SSe2Sn2Te (space group P3m1) (at 6 GPa) was studied in r2SCAN+D3(BJ)-ATM+SOC, where its calculated band gap equals 0.00 eV.
Within GW (G₀W₀@PBE), AlGaIn2N4 (space group Cm) is found to have a calculated band gap of 1.31 eV.
NbO4Ti (space group I-4m2) was studied in HSE03, where its calculated band gap equals 0.00 eV.
Within PET-OMat-S (machine-learned potential), GaInPSb (space group P3m1) (+2.4% biaxial strain in the (0001) plane) is found to have a lowest optical phonon at the zone centre (negative if imaginary) of 45.62 cm⁻¹.
Within rVV10, SnO (stannous oxide) (space group Fm-3m) is found to have a density of 6.565 g/cm³, a mean distance to the nearest neighbour of 2.573 Å, a lattice constant a of 5.146 Å and a shortest distance from Sn to another atom of 2.573 Å. Measurements on SnO (tetragonal, P4/nmm) find a density of 6.446 g/cm³.
YNbO4 (space group P2/c) (started as P2/c) was studied in HSE06@PBE, where its calculated smallest direct gap equals 5.774 eV. As measured, YNbO4 (monoclinic fergusonite, C2/c) has a band gap of 4.56 eV (powder, 300 K, diffuse reflectance).
Al4CoCu (space group R-3m) was studied in PET-OMat-S (machine-learned potential), where its energy of formation equals -0.26 eV per atom.
Within GLLB-SC, CdGeO4Sn2 (space group Cm) is found to have a calculated smallest direct gap of 2.367 eV.